DFT results

## monoclinic Cs2SHI in P2_1/m
HSE06 results
calculated direct band gap: 4.54 eV
calculated SOC-corrected band gap: 4.48 eV

## tetragonal aluminum phosphate in I-4
r²SCAN results
compression modulus: 21 GPa
experiment: AlPO4 (α-quartz type, P3121): bulk modulus 29.3 GPa (298 K, adiabatic, Hill average from single-crystal constants, ultrasonic pulse)

## hexagonal Mn6ScGe6 in P6/mmm
r²SCAN results
atomic volume: 14.2 Å3/atom
experiment: volume 14.33 Å³/atom (diffraction)

## zinc-blende GeSi, Mn atom occupying a Si lattice site (MnSi)
r2SCAN, against HSE06's band edges results
acceptor energy level EA measured from the top of the valence band: 0.53 eV
depth of the defect's deepest level from the nearer band edge: 0.53 eV

## CsCl-type nickel monoaluminide, (110) slab
RPBE results
ΔE_ads of undissociated H2O at the RPBE level: -0.15 eV

## HgNi2Se3 in P-3m1
r2SCAN+rVV10 results
formation enthalpy: -0.35 eV/atom

## tetragonal Hf5BN4 in I4/m
r2SCAN+rVV10 results
D_calc: 13.33 g/cm3
E_compound − E_competing phases: -1 meV atom⁻¹
cohesive energy: 7.68 eV/atom
total DOS at the Fermi energy: 0.23 per eV per atom

## V6SiC3 in P21/m
r²SCAN results
specific surface energy of the easiest face in its most favourable termination: 2.32 J/m²
work function Φ for the most stable facet and termination: 4.30 eV